Simulation summary

YScGa2N4 (R-3m, rhombohedral) | LDA | average electron effective mass 0.30 m_e
Te2MoO9 (Cmmm, orthorhombic) | GGA-PBEsol | average electron effective mass 0.36 m_e
InCuPtSn (F-43m, cubic) | PW91 | density of states within about 0.2 eV of the Fermi energy 0.485 states/eV per atom | average vF 7.657 10⁵ m/s
WMoO6 (P4mm), -2.4% biaxial strain in the (001) plane, other dimensions held | HSE06@PBE | calculated Eg^dir 1.820 eV
IrAu3N (Pm-3m, cubic) | SevenNet-0 (machine-learned potential) (remark: without LO-TO splitting) | ω_max(Γ) 235 cm-1
WCo (Pm-3m, cubic) | LDA (VWN) | net magnetic moment μ 0.00 μ_B/atom
TiPd2Hg (Fm-3m) | PET-OMAD-S (machine-learned potential) | elastic stiffness constant C11 144.7 GPa | elastic stiffness constant C12 171.6 GPa | elastic stiffness constant C44 59.74 GPa
Mg2Ga2O5 (P21/m, monoclinic) | PBEsol+D3(BJ) | calculated band-gap energy 2.44 eV
HfZr2Nb2N5 (Immm, orthorhombic), +2% isotropic strain within the (001) plane | GGA-PBEsol | calculated band-gap energy 0.00 eV
NbSiC2 (P3m1, trigonal) | PET-OMAD-S (machine-learned potential) | atomic volume 12.2 Å³/atom
ZrMoN2 (P4/mmm) | PET-OMAD-S (machine-learned potential) (remark: without LO-TO splitting) | ω_max(Γ) 521 cm-1
Ba2TiTaO6 (P4/mmm, tetragonal), -1% isotropic strain within the (110) plane | GGA-PBE | density of states within about 0.2 eV of the Fermi energy 0.248 states/eV per atom | strain energy per atom 2.932 meV/atom | direction-averaged in-plane stress σip (positive for tension) -3.462 GPa
W2NCl8 (P-1, triclinic) | rev-vdW-DF2 | calculated band-gap energy 0.00 eV
Ru7Ni3 (Amm2, orthorhombic) | r²SCAN | atomic volume 12.7 Å³/atom
HfVO4 (I-4m2, tetragonal) | SevenNet-0 (machine-learned potential) | atomic volume 12.8 Å³/atom
CaIn2P2 (P63/mmc) | GGA-PBEsol | atomic volume 24.2 Å³/atom [expt.: volume = 24.39 Å³/atom (90 K, diffraction)]
CrH2 (Fm-3m, cubic) | SevenNet-0 (machine-learned potential) (remark: not the ground state) | atomic volume 5.8 Å³/atom
LiYTe2 (R-3m) | PET-OMat-S (machine-learned potential) | GH 19.08 GPa | E_VRH 47.75 GPa | elastic stiffness constant C11 67.32 GPa | elastic stiffness constant C12 18.90 GPa | elastic stiffness constant C13 17.21 GPa | elastic stiffness constant C33 49.85 GPa
MoSSe, freestanding sheet | GGA-PBE | electron affinity 4.09 eV
ordered Hf0.5Ti0.5O2 (P-4m2, tetragonal) | GGA-PBE | density 7.506 g cm⁻³ | mean nearest-neighbour distance 1.980 Å | a 3.498 Å | c 5.250 Å | mean distance d_avg of the 4 nearest atoms from the Ti site 1.955 Å [expt.: Hf0.5Ti0.5O2 (Pbcn): density = 7.21 g/cm³]
alpha-LiFeO2-type LiInO2, -3.6% isotropic strain within the (001) plane | HSE06@PBE | calculated band-gap energy 3.20 eV [expt.: unstrained LiInO2 (tetragonal, I41/amd): band gap = 4.0 eV (powder, UV-vis diffuse reflectance)]
Co2PtNi2 (R-3m, rhombohedral), biaxially strained by +1.6% in the (0001) plane, cell otherwise fixed | GGA-PBE | net magnetic moment μ 1.04 μ_B/atom
LiNiVO4 (Cmcm), +1.8% shear strain between [010] and [100] | GGA-PBE | largest atomic spin magnetic moment 1.545 μ_B | strain energy per atom 0.534 meV/atom | τ_shear 0.907 GPa
ordered In0.5Ga0.5P (P3m1, trigonal), under uniaxial strain of +1.6% in the [0001] direction | LDA | average strain perpendicular to the loading direction -0.326 %